Crystal & Symmetry & System & Method & Remark & Result & experiment \\
\hline
monoclinic Cd$_3$HgSn$_4$S$_4$ & No. 8 & - & DFT (PBEsol) & - & formation energy -0.22 eV per atom & - \\
cubic AgAlSn & No. 216 & - & HSE06 hybrid DFT & - & density of states within about 0.2 eV of the Fermi level 0.276 states/eV per atom; mean Fermi velocity 12.92 10⁵ m/s; shear modulus (Hill average) 12.65 GPa; Young's modulus (Hill average) 35.73 GPa; elastic constant C11 77.01 GPa; elastic constant C12 63.07 GPa & - \\
trigonal Ba$_3$PbSn$_2$O$_9$ & No. 164 & - & r2SCAN meta-GGA & - & lattice constant a 5.914 Å; lattice constant c 7.248 Å; density 7.569 g/cm³; mean distance to the nearest neighbour 2.245 Å & - \\
orthorhombic V$_4$NiPd & No. 65 & ε$_{biax}$ = -1.5% in the (001) plane & DFT-LDA & - & density of states within about 0.2 eV of the Fermi level 1.014 states/eV per atom & - \\
BaSe3 & P4/mbm & - & HLE16 & - & hole mass (harmonic mean over directions) 1.120 m_e & - \\
CdZn3S2Te2 & Pm & - & B1WC & - & calculated smallest direct gap 1.343 eV & - \\
monoclinic ordered Sn$_{0.625}$Si$_{0.375}$ & No. 6 & - & HSE06 hybrid DFT & - & volume 28.9 Å³ per atom & - \\
CuHf3N4 & Pm-3m & - & PET-OMAD-S (machine-learned potential) & - & shear modulus (Hill average) 158.0 GPa; Young's modulus (Hill average) 385.8 GPa; elastic constant C11 509.2 GPa; elastic constant C12 90.92 GPa; elastic constant C44 130.8 GPa; Poisson's ratio (Hill average) 0.221 & - \\
orthorhombic HfVC & No. 69 & - & DFT (PBEsol) & - & calculated band gap 0.00 eV & - \\
α′-CoFe & - & ε$_{biax}$ = -1.2% in the (110) plane & HISS & - & calculated band gap 0.00 eV & unstrained CoFe (phase not stated): band gap 0 eV (metallic, no gap) \\
rhombohedral MgZrN$_2$ & No. 166 & - & r2SCAN meta-GGA & - & volume 11.5 Å³ per atom & - \\
YSc2InN4 & R3m & - & r2SCAN meta-GGA & - & volume 12.6 Å³ per atom & - \\
BiO2 & C2/c & -1.6% uniaxial strain along [100] & HSE06 hybrid DFT & doubtful: this method may have relaxed the cell to another structure than the given one & calculated smallest direct gap 2.707 eV & unstrained BiO2 (C2/c): optical gap 2.0 eV (at an unstated temperature) \\
orthorhombic ordered Rb$_{0.5}$Li$_{0.5}$I & No. 63 & - & HSE06 hybrid DFT & - & formation energy -1.56 eV per atom & - \\
trigonal CsKAg$_2$Te$_2$ & No. 164 & - & DFT (PBEsol) & - & bulk modulus 27 GPa & - \\
monoclinic K$_2$Ag$_2$ZrSe$_4$ & No. 12 & - & r2SCAN meta-GGA & - & hole mass (harmonic mean over directions) 0.472 m_e & - \\
monoclinic SbInSe$_3$ & No. 11 & - & PET-OMAD-S (machine-learned potential) & - & volume 26.4 Å³ per atom & - \\
Mg2ScZn & F-43m & - & HISS+SOC & - & density of states within about 0.2 eV of the Fermi level 0.342 states/eV per atom; mean Fermi velocity 7.786 10⁵ m/s & - \\
orthorhombic Fr$_2$CuAgO$_4$ & No. 38 & - & PBEsol+U & - & calculated band gap 0.98 eV & - \\
monoclinic Au$_3$NbSeS$_2$Te & No. 8 & - & WC & - & mean electron effective mass 0.24 electron masses & - \\
tetragonal TiNi$_2$Si$_2$ & No. 139 & - & PET-OMat-S (machine-learned potential) & - & elastic constant C44 67.50 GPa; Poisson's ratio (Hill average) 0.348; longitudinal speed of sound in a polycrystal 6.435 km/s; transverse speed of sound in a polycrystal 3.103 km/s; elastic Debye temperature 442.5 K & - \\
tetragonal TiTa$_2$Sb & No. 131 & constrained to the TiV$_2$Sb lattice & optB88-vdW & - & density of states within about 0.2 eV of the Fermi level 0.983 states/eV per atom & - \\
Pd2Cu2InSn & I4mm & - & r2SCAN meta-GGA & - & volume 16.6 Å³ per atom & - \\
tetragonal Ni$_3$Al & No. 139 & - & HISS & doubtful: it relaxed to a cell whose proportions differ from the given one's by over 8% & volume 10.8 Å³ per atom & - \\
hexagonal WNiGa & No. 189 & - & SCAN & - & density of states within about 0.2 eV of the Fermi level 0.992 states/eV per atom & - \\
trigonal GaAl$_2$NP$_2$ & No. 156 & ε$_{biax}$ = +1% in the (0001) plane & HSE06 hybrid DFT & doubtful: the cell may not be fully relaxed & lattice constant c 8.976 Å; strain normal to the (0001) plane -0.303 % & - \\
tetragonal SnGe$_5$ & No. 115 & - & HISS & doubtful & calculated smallest direct gap 0.668 eV & - \\
Hg7S2Se2Te3 & R3m & - & DFT (PBEsol) & without LO-TO splitting & highest zone-center phonon frequency 242 cm⁻¹ & - \\
tetragonal TiSi$_3$C$_4$ & No. 115 & under 8 GPa pressure & DD-r2SCANH & - & calculated smallest direct gap 2.215 eV & - \\
rhombohedral BeCd$_3$TeS$_3$ & No. 160 & - & PET-MAD-S 1.6 (machine-learned potential) & - & volume 24.2 Å³ per atom & - \\
trigonal CaLaPt$_2$As$_2$ & No. 164 & - & SevenNet-0 (machine-learned potential) & - & formation energy -1.17 eV per atom & - \\
KInSiGeO6 & C2 & - & HSE06 hybrid DFT & doubtful & hole mass (harmonic mean over directions) 3.493 m_e & - \\